First-principles data

Q: What does DFT (PBEsol) give for ScZr2N2 in Immm?
A: The bulk modulus is 169 GPa.

Task: estimate the DFT (r2SCAN) result for RbSnH in Ama2.
Answer: bulk modulus 15 GPa

Task: estimate the DFT (PBEsol) result for Ta2WMoP4 in P3m1.
Answer: bulk modulus 230 GPa

Task: estimate the HSE12s result for ScTiN in P-6m2.
Answer: bulk modulus 144 GPa

Q: What does DFT (PBEsol) give for Nb2WVC4 in Cm?
A: The bulk modulus is 312 GPa.

Task: estimate the PET-OMAD-S (machine-learned potential) result for potassium tantalum oxide (KTaO3) in R-3.
Answer: bulk modulus 75 GPa
In experiments on KTaO3 (cubic perovskite, Pm-3m), the bulk modulus is 235 GPa (adiabatic).

Task: estimate the DFT (PBEsol) result for CoAu3 in P4/mmm (remark: not the ground state).
Answer: bulk modulus 178 GPa

Task: estimate the PET-OMAD-S (machine-learned potential) result for NaBiSTe in R3m.
Answer: bulk modulus 31 GPa

Task: estimate the PET-OMat-S+D3(BJ) (machine-learned potential) result for Zn3CdSSe2Te in Pm.
Answer: bulk modulus 55 GPa

Task: estimate the optPBE-vdW result for CaAuAs in P-6m2.
Answer: bulk modulus 60 GPa

Q: What does SevenNet-0 (machine-learned potential) give for ScHfNbO6 in P-31c?
A: The bulk modulus is 152 GPa.

Q: What does DFT (PBEsol) give for WRu2Cu in Ama2?
A: The bulk modulus is 297 GPa.

Q: What does DFT (PBEsol) give for PtIrSi in F-43m?
A: The bulk modulus is 261 GPa.

Q: What does DFT (PBEsol) give for ZnScGaSe2STe in P1?
A: The bulk modulus is 28 GPa.

Task: estimate the DFT (PBEsol) result for Be2CdZnTe2Se2 in Pmm2.
Answer: bulk modulus 59 GPa

Q: What does PET-OMAD-S (machine-learned potential) give for SrAu3Ga2 in P6/mmm?
A: The bulk modulus is 84 GPa.

Task: estimate the PET-OMAD-S (machine-learned potential) result for CaLuS2 in P4/mmm.
Answer: bulk modulus 74 GPa

Q: What does MACE-MPA-0 (machine-learned potential) give for Mo3Mn3Ir3Si2Ge in Imm2?
A: The bulk modulus is 245 GPa.

Task: estimate the DFT (PBEsol) result for Sc6Ga2N in Fm-3m.
Answer: bulk modulus 86 GPa

Q: What does MACE-MPA-0 (machine-learned potential) give for Ba2SnNbO6 in Fm-3m?
A: The bulk modulus is 84 GPa.

Task: estimate the MACE-MPA-0 (machine-learned potential) result for TiMo2Nb3C3 in R3.
Answer: bulk modulus 234 GPa

Q: What does MACE-MPA-0 (machine-learned potential) give for Al4NPAs2 in Pm?
A: The bulk modulus is 85 GPa.

Q: What does PET-OMAD-S (machine-learned potential) give for Ba2ZnTeO6 in Fm-3m?
A: The bulk modulus is 126 GPa.
When Ba2ZnTeO6 (12-layer polytype, R-3m) is measured, the bulk modulus is 108 GPa (powder, synchrotron X-ray diffraction in a diamond anvil cell with neon).

Q: What does DFT (PBEsol) give for Hf2CoPtGe2 in P3m1?
A: The bulk modulus is 168 GPa.